Calculated properties

## TaGe [P6<sub>3</sub>/mmc, No. 194], 4 GPa, wurtzite starting geometry
DFT (r2SCAN) results
density of states within about 0.2 eV of the Fermi level: 0.729 states/eV per atom
mean Fermi velocity: 4.522 10⁵ m/s

## hexagonal NbAuAg₂O₄ [P6̄m2, no. 187]
AM05 results
remark: doubtful: the k-mesh, or the interpolation on it, may be too coarse
density of states within about 0.2 eV of the Fermi level: 0.163 states/eV per atom

## ordered ScGe<sub>0.5</sub>Si<sub>0.5</sub> [Amm2, No. 38], ε<sub>biax</sub> = -0.5% in the (001) plane
DFT (r2SCAN) results
density of states within about 0.2 eV of the Fermi level: 0.450 states/eV per atom
mean Fermi velocity: 4.871 10⁵ m/s

## B2 TiAu [Pm-3m, No. 221]
SCAN results
density of states within about 0.2 eV of the Fermi level: 0.674 states/eV per atom
spin polarisation near the Fermi level: 11.62 %
largest spin moment on one atom: 0.684 μB
observed: TiAu (orthorhombic Pmma): ordered moment 0.15 μB (for Ti, neutron diffraction)

## Sr2SnNbO6 [P4/mmm]
DFT (r2SCAN) results
density of states within about 0.2 eV of the Fermi level: 0.351 states/eV per atom

## ordered W<sub>0.5</sub>Mo<sub>0.5</sub>N [Imm2, No. 44], ε<sub>biax</sub> = -0.8% in the (010) plane
AM05 results
density of states within about 0.2 eV of the Fermi level: 0.437 states/eV per atom

## RuPt [P4/mmm, No. 123], ε<sub>biax</sub> = +1.6% in the (001) plane
DFT (r2SCAN) results
density of states within about 0.2 eV of the Fermi level: 1.363 states/eV per atom
mean Fermi velocity: 4.756 10⁵ m/s
mean in-plane stress, positive in tension: 6.437 GPa

## ZrW<sub>3</sub>TiC<sub>5</sub> [R3m, No. 160]
DFT (PBEsol) results
density of states within about 0.2 eV of the Fermi level: 0.431 states/eV per atom

## Co4Pd [Cmcm], +3% uniaxial strain along [100], other dimensions held
DFT (PBE) results
density of states within about 0.2 eV of the Fermi level: 0.922 states/eV per atom
spin polarisation near the Fermi level: -66.41 %
largest spin moment on one atom: 1.915 μB
energy relative to the unstrained cell: 8.245 meV/atom
uniaxial stress, positive in tension: 6.988 GPa

## rock-salt yttrium monobismuthide [Fm-3m, No. 225]
PBE+SOC results
density of states within about 0.2 eV of the Fermi level: 0.183 states/eV per atom
mean Fermi velocity: 6.782 10⁵ m/s

## Nb<sub>3</sub>Ta<sub>3</sub>PtAl [R3, No. 146], ε<sub>biax</sub> = +2.25% in the (0001) plane
LAK results
density of states within about 0.2 eV of the Fermi level: 1.081 states/eV per atom

## Ti<sub>5</sub>Nb [Pmmm, No. 47], ε<sub>biax</sub> = +1.2% in the (010) plane
LDA (VWN) results
density of states within about 0.2 eV of the Fermi level: 1.830 states/eV per atom

## Sn<sub>2</sub>SbNbO<sub>6</sub> [Pmm2, No. 25]
optB86b-vdW results
density of states within about 0.2 eV of the Fermi level: 0.237 states/eV per atom

## Ni3AgAl4 [Cmmm], +1.5% biaxial strain in the (001) plane
DFT (PBE) results
density of states within about 0.2 eV of the Fermi level: 0.326 states/eV per atom

## ZrTa<sub>2</sub>WC<sub>4</sub> [Cmmm, No. 65], ε<sub>biax</sub> = +2% in the (010) plane
DFT (PBE) results
density of states within about 0.2 eV of the Fermi level: 0.326 states/eV per atom
energy relative to the unstrained cell: 20.25 meV/atom
mean in-plane stress, positive in tension: 13.93 GPa

## BiFeO<sub>3</sub> (bismuth iron oxide) [R3c, No. 161]
DFT (PBE) results
remark: not the ground state
density of states within about 0.2 eV of the Fermi level: 0.598 states/eV per atom
spin polarisation near the Fermi level: -64.37 %
largest spin moment on one atom: 2.816 μB
observed: ordered moment 3.75 μB (R3c, for Fe)